DFT results

| formula | symmetry | functional | result | experiment |
|---|---|---|---|---|
| orthorhombic MnCoSi | Pnma | r2SCAN+rVV10 | volume 11.9 Å³/atom | volume = 12.27 Å³/atom (diffraction) |
| triclinic Fe5Na3O9 | P1, no. 1 | r2SCAN+U | magnetic moment per atom 0.00 μ_B/atom | - |